DFT results

According to DFT-PBE, ordered GaAl0.5In0.5O3 in R3 (under biaxial strain of -2% in the (0001) plane) has a volume of 10.2 Å³ per atom.
According to SevenNet-l3i5 (machine-learned potential), Li2FeNi3O8 (lithium iron nickel oxide) in R-3m (under biaxial strain of +0.75% in the (0001) plane) has a volume of 10.0 Å³ per atom.
According to DFT (LDA), intermetallic AgCu2AuSn2 in I4mm (external pressure of 1.5 GPa) has a N(E) within ~0.2 eV of EF of 0.309 states/eV per atom.
Measurements on unstrained AlN (wurtzite, P63mc) find a band gap of 6.2 eV (300 K, direct). According to HSE06@PBE, 2H-AlN (uniaxial strain ∥ [0001]: -0.5%) has a computed band-gap energy of 5.53 eV.
At the PET-MAD-S 1.6+D3(BJ) (machine-learned potential) level, In2Ga3N5 in C2 (-3% uniaxial strain along [010]) shows an energy difference ΔE with respect to the unstrained lattice of 4.427 meV/atom and a σ_uniaxial (tensile > 0) of -3.508 GPa.
At the DFT-PBEsol level, GeSi5N8 in Pm shows a distance from silicon to the closest atom in its first coordination shell of 1.720 angstrom and a maximum first-shell bond length around silicon of 1.758 angstrom.
At the PET-MAD-S 1.6 (machine-learned potential) level, 4H-Ge in P63/mmc (+5.4% shear strain between [1-100] and [11-20]) shows a lowest Γ-point phonon frequency excluding acoustic modes (imaginary reported as negative) of 48.08 cm^-1.
At the DFT-PBEsol level, a free-standing 2D crystal of SnHgSe2 (tin mercury selenide) shows a hole effective mass (harmonic mean over directions) of 0.725 m_e.
In the lab, Pd (Fm-3m) shows a volume of 14.75 Å³/atom (diffraction). At the GFN1-xTB (tight binding) level, hcp Pd in P63/mmc shows a volume of 15.9 Å³ per atom.
At the DFT (LDA) level, LaYNb2O8 in C2 shows a volume of 12.5 Å³ per atom.
According to DFT-PBE, Hf3Nb3C5 (hafnium niobium carbide) in Cm has a length of lattice vector a of 5.601 angstrom, a b of 9.650 angstrom, a c of 5.593 angstrom, a calculated density of 10.20 g cm⁻³, an average nearest-neighbour interatomic distance of 2.163 angstrom and an interaxial angle β in the conventional cell of 109.6 °.
At the DFT-PBEsol level, ScInAlN3 in Imm2 (-1% uniaxial strain along [001]) shows an energy difference ΔE with respect to the unstrained lattice of 1.338 meV/atom and a σ_uniaxial (tensile > 0) of -3.701 GPa.